Task: estimate the r2SCAN result for the Zn₆SeTe₅(100) surface (space group C2, #5) (19.1 Å film).
Answer: electron affinity χ 3.44 eV

Task: estimate the PET-OMAD-S (machine-learned potential) result for a Nᵢ (q = 0) center in face-centered cubic metallic silver (27-atom cell, from the pure elements).
Answer: ΔEf 3.23 eV

Task: estimate the PBE+D3(BJ) result for the ordered Ge₀.₅Si₀.₅O₂(010) surface (space group Cmmm, #65) (12.3 Å film).
Answer: computed minimum direct band gap 2.252 eV

Q: What does LDA (VWN) give for Fe2RhCo (space group Cmcm)?
A: The magnetic moment is 2.13 μB per atom.

Q: What does LDA give for LiIr (space group P6̄m2, #187)?
A: The average volume per atom is 12.7 Å3/atom.
Experimentally, LiIr (P-6m2) has a volume of 13.36 Å³/atom (diffraction).

Q: What does PET-OMat-S (machine-learned potential) give for α-titanous chloride (space group R3̄, #148) (remark: doubtful: it includes the strain energy of another functional's geometry)?
A: The formation energy from the elements is -1.79 eV/atom.
As measured, it has a formation enthalpy of -691 kJ/mol, or -1.79 eV/atom (α, BiI3 type).

Q: What does PBEsol give for V₃Si₄As₂ (space group C222, #21)?
A: The formation energy from the elements is -0.42 eV/atom.

Q: What does PBEsol give for the Mn₂CoO₃(001) surface (space group Immm, #71) (4.5 Å film)?
A: The computed E_gap is 0.00 eV.